{"compound": "monoclinic RhPt5", "space_group": "C2/m", "system": "under uniaxial strain of +3.6% in the [100] direction, other dimensions fixed", "method": "DFT-HSE06", "remark": "without LO-TO splitting", "highest-frequency Γ mode without LO–TO splitting [cm^-1]": 190}
{"compound": "tetragonal Al5P4As", "space_group": "I-4m2", "method": "DFT-PBEsol", "remark": "without LO-TO splitting", "highest-frequency Γ mode without LO–TO splitting [cm^-1]": 466}
{"compound": "Ti2As", "space_group": "I4/mmm", "method": "DFT-HSE06", "remark": "without LO-TO splitting", "highest-frequency Γ mode without LO–TO splitting [cm^-1]": 401}
{"compound": "orthorhombic ScGe", "space_group": "Cmcm", "system": "sheared by +4.5% between the [001] and [100] axes", "method": "DFT-r2SCAN", "remark": "without LO-TO splitting", "highest-frequency Γ mode without LO–TO splitting [cm^-1]": 288}
{"compound": "tetragonal LaOBr", "space_group": "P4/nmm", "system": "at p = 1 GPa", "method": "DFT-r2SCAN", "remark": "without LO-TO splitting", "highest-frequency Γ mode without LO–TO splitting [cm^-1]": 452}
{"compound": "tetragonal TaAu", "space_group": "P4/nmm", "system": "uniaxial [100] strain of +1.2%", "method": "DFT-HSE06", "remark": "without LO-TO splitting", "highest-frequency Γ mode without LO–TO splitting [cm^-1]": 183}
{"compound": "AlAsO4", "space_group": "F-43m", "method": "PBEsol+U", "remark": "without LO-TO splitting", "highest-frequency Γ mode without LO–TO splitting [cm^-1]": 1075}
{"compound": "rhombohedral Zr2SbS", "space_group": "R3m", "method": "DFT-PBEsol", "remark": "without LO-TO splitting", "highest-frequency Γ mode without LO–TO splitting [cm^-1]": 360}
{"compound": "rhombohedral YInSe2", "space_group": "R-3m", "method": "SevenNet-l3i5 (machine-learned potential)", "remark": "without LO-TO splitting", "highest-frequency Γ mode without LO–TO splitting [cm^-1]": 154}
{"compound": "WRu2Ni", "space_group": "P4/mmm", "system": "-1% uniaxial strain along [001]", "method": "DFT-HSE06", "remark": "without LO-TO splitting", "highest-frequency Γ mode without LO–TO splitting [cm^-1]": 256}
{"compound": "tetragonal Ba2CdWO6", "space_group": "I4/m", "system": "at p = 4 GPa", "method": "SevenNet-l3i5 (machine-learned potential)", "remark": "without LO-TO splitting", "highest-frequency Γ mode without LO–TO splitting [cm^-1]": 796, "experiment": "Ba2CdWO6 (Fm-3m) at ambient pressure: highest zone-centre phonon 845 cm⁻¹ (powder, Raman)"}
{"compound": "MgScPtAu", "space_group": "F-43m", "method": "PET-MAD-S 1.6 (machine-learned potential)", "remark": "without LO-TO splitting", "highest-frequency Γ mode without LO–TO splitting [cm^-1]": 256}